* O3Te (#182): PBEsol calculated width of the largest electronic gap close to EF 0.264 eV, calculated gap between the highest occupied and lowest unoccupied levels 0.264 eV [experiment: O3Te (R-3c): band gap = 3.1 eV (reanalysis of a published diffuse reflectance spectrum)]
* Br4CaRb2 (#12), Te on the Br site (next to 2 Ca), 1 out of 20: WC calculated width of the largest electronic gap close to EF 2.831 eV, calculated gap between the highest occupied and lowest unoccupied levels 0.553 eV
* ordered Sn0.75Ge0.25O2 (#8), neutral vacant Sn site (site 1 of 3), periodic cell with 36 atoms: r2SCANh calculated width of the largest electronic gap close to EF 1.152 eV, calculated gap between the highest occupied and lowest unoccupied levels 0.482 eV, total spin magnetic moment of the cell 4 μB, largest single-site spin moment (m_max) 0.883 μB
* ZnO2 (Pa-3): LDA calculated width of the largest electronic gap close to EF 2.177 eV, calculated gap between the highest occupied and lowest unoccupied levels 2.177 eV [experiment: ZnO2 (Pa-3): band gap = 4.5 eV (nanostructure, optical measurement)]
* Sn2GeSi3N8 (R3m), Ce substituting for Sn (4-fold site), 1 in 4: HSE06 calculated width of the largest electronic gap close to EF 2.057 eV, calculated gap between the highest occupied and lowest unoccupied levels 2.057 eV
* IrSeSn (#14), Sb on the Sn site, 1 out of 12: HSE06 calculated width of the largest electronic gap close to EF 0.645 eV, calculated gap between the highest occupied and lowest unoccupied levels 0.000 eV
* Cl2Ni3O10Se4 (#12), neutral Se-on-Cl antisite, periodic cell with 38 atoms: PBEsol (remark: not the ground state; doubtful) calculated width of the largest electronic gap close to EF 0.221 eV
* STeW, freestanding sheet: HISS calculated width of the largest electronic gap close to EF 1.747 eV, calculated gap between the highest occupied and lowest unoccupied levels 1.747 eV